Benchmark for Li8Bi2PdO10 (C2/m)

### Volume
| source | value | notes |
|---|---|---|
| expt. | 10.37 Å³/atom | diffraction |
| r²SCAN | 10.3 Å³/atom | calculated |
| the RPA on the volume (on PBEsol's orbitals) | 10.35 Å³/atom | calculated |